Computed values

compound & symmetry & system & functional & volume [Å³ per atom] & expt. \\
\hline
ordered Sc$_{4.5}$In$_{1.5}$N & P4/mmm & - & r2SCAN+rVV10 & 19.1 & - \\
SrPtIn$_6$ & P4/mmm & - & r2SCAN+rVV10 & 25.4 & - \\
MnFe$_8$ & I4/mmm & - & r2SCAN & 11.9 & - \\
ScAsO4 & P2/c & no spin & HSE06 & 10.2 & - \\
TiNbO$_4$ & Cmmm & - & r2SCAN & 11.2 & - \\
AuCuS$_2$Se$_2$SiZn & P2$_1$ & - & r2SCAN & 21.2 & - \\
marcasite-type OsTe$_2$ & - & - & r2SCAN & 23.2 & OsTe2 (Pa-3): volume = 21.81 Å³/atom (diffraction) \\
Ho2Mo2C3 & C2/m & - & r2SCAN & 14.6 & volume = 14.50 Å³/atom (diffraction) \\
PbTcO$_3$ & Fd$\bar{3}$m & - & r2SCAN & 13.9 & - \\
C14 YMg$_2$ & - & - & r2SCAN & 26.0 & volume = 25.65 Å³/atom (diffraction) \\
CuC$_3$H$_6$S$_3$I & P$\bar{1}$ & - & r2SCAN+rVV10 & 14.6 & volume = 15.49 Å³/atom (293 K, diffraction) \\
V$_6$IrGa & Pm$\bar{3}$ & - & r2SCAN & 13.4 & - \\
Hf$_2$Ni$_7$ & C2/m & - & r2SCAN & 12.4 & - \\
Dy$_2$CuGe$_4$O$_{12}$ & P$\bar{1}$ & - & r2SCAN & 13.2 & volume = 13.24 Å³/atom (diffraction) \\
Li$_6$Hg$_2$O & Fm$\bar{3}$m & - & r2SCAN & 15.6 & - \\
LaY$_2$Ge$_4$ & Immm & - & r2SCAN & 23.2 & - \\
η-Nb$_3$Fe$_3$N & - & - & r2SCAN+rVV10 & 13.3 & - \\
Ti8Rh7Al15 & Imm2 & - & r2SCAN & 15.0 & - \\
SrB$_2$S$_4$ & P2$_1$/c & - & HSE06 & 19.0 & volume = 18.67 Å³/atom (diffraction) \\
HfNb3C4 & C2/m & - & r2SCAN & 11.5 & - \\
ZnSnSb$_2$ & I$\bar{4}$2d & - & r2SCAN+rVV10 & 31.1 & - \\
ZrNiGe$_2$ & Cmcm & - & r2SCAN & 16.0 & - \\
Ni$_3$Pt$_4$ & R3 & - & r2SCAN & 13.6 & - \\
Sc$_2$ZrTe$_4$ & C2/m & - & r2SCAN & 28.7 & - \\
Y$_3$BiS$_6$ & P2$_1$/m & - & r2SCAN+rVV10 & 23.7 & - \\
RbAg3S2 & C2/m & - & r2SCAN & 23.2 & volume = 23.08 Å³/atom (diffraction) \\
K$_2$SnTe$_3$ & P$\bar{1}$ & - & r2SCAN+rVV10 & 37.7 & K2SnTe3 (Cmce): volume = 36.01 Å³/atom (170 K, diffraction) \\
NaAsTeO$_6$ & P$\bar{3}$1c & - & r2SCAN & 12.4 & - \\
Al$_2$Ge$_2$O$_7$ & P2$_1$/c & - & r2SCAN+rVV10 & 11.3 & Al2Ge2O7 (C2/c): volume = 11.39 Å³/atom (diffraction) \\
MgCd$_2$Te$_3$ & Cc & - & HSE06 & 34.8 & - \\
Tb$_2$Pt$_9$Ge$_3$ & C2/c & - & r2SCAN & 16.8 & - \\
ordered Ge$_{0.5}$Si$_{0.5}$O$_2$ & P3$_1$21 & - & r2SCAN & 13.0 & - \\